Calculated properties

HSE06 predicts that FePt2Ni (space group C2/m) has a calculated band gap Eg of 0.00 eV.

HSE06 gives BaHBrCl (space group No. 6) (biaxially strained by -1% in the (001) plane) a calculated band gap Eg of 6.29 eV.

HSE06 gives P2Te5 (space group No. 43) a calculated band gap Eg of 1.00 eV.

r²SCAN gives Pb2MgSSe2 (space group No. 36) a calculated band gap Eg of 1.53 eV.

PBEsol gives Ga3InP2Sb2 (space group No. 115) (constrained to the InGa3P2As2 lattice) a calculated band gap Eg of 0.00 eV.

DD-r2SCANH predicts that TaInTlKSe4 (space group No. 23) has a calculated band gap Eg of 2.82 eV.

rev-vdW-DF2 predicts that MgCd6S7 (space group No. 160) has a calculated band gap Eg of 1.04 eV.

HISS gives SnIn3 (space group No. 221) a calculated band gap Eg of 0.00 eV. Experimentally, SnIn3 (I4/mmm) has a band gap of 0 eV (a metal, no gap).

PBEsol+DMFT gives V3Zn6Al2Ga (space group C2/m) (-2.25% biaxial strain in the (001) plane, other dimensions held) a calculated band gap Eg of 0.00 eV.

HSE06 gives Cu6ScY (space group No. 123) (constrained to the YScZn6 lattice) a calculated band gap Eg of 0.00 eV.

HSE03 predicts that YPd2Al (space group P63/mmc) has a calculated band gap Eg of 0.00 eV.

LDA gives Zn4SSe3 (space group No. 215) (2 GPa) a calculated band gap Eg of 1.55 eV.

GW (G0W0 from r2SCAN) predicts that TiBaO3 (space group No. 148) has a calculated band gap Eg of 5.49 eV. When TiBaO3 (P4mm) is measured, the band gap is 3.2 eV (undoped).

PBE0-1/3 predicts that SnAl2MgO6 (space group No. 146) (biaxially strained by +1.5% in the (0001) plane) has a calculated band gap Eg of 6.48 eV.

LDA predicts that bcc K (biaxially strained by -1% in the (001) plane) has a calculated band gap Eg of 0.00 eV. In experiments on unstrained K (Im-3m), the band gap is 0 eV (a metal, no gap).

HSE06+D3(BJ) gives Zn6Te5S (space group Cm) (+1% biaxial strain in the (001) plane) a calculated band gap Eg of 1.37 eV.